DFT results

α-germanium selenide [Pnma], 2D sheet, layer count 1 by LDA → electron affinity 3.61 eV; vs measured: GeSe (Pnma): electron affinity 4.27 eV (ionisation energy less the band gap)
anti-CdCl2-type cesium oxide(11-20), 6.2 Å thick film by HSE06@PBE → electron affinity 1.36 eV; vs measured: Cs2O (R-3m): electron affinity 0.6 eV (approximate)